DFT results

GFN1-xTB (tight binding) run on WZ indium monophosphide, -0.8% biaxial strain in the (11-20) plane finished: volume = 26.5 Å³/atom; vs observed: unstrained InP (F-43m): volume 25.03 Å³/atom (diffraction)
rMS-RPBEl run on GeSiC (Imm2) finished: volume = 14.4 Å³/atom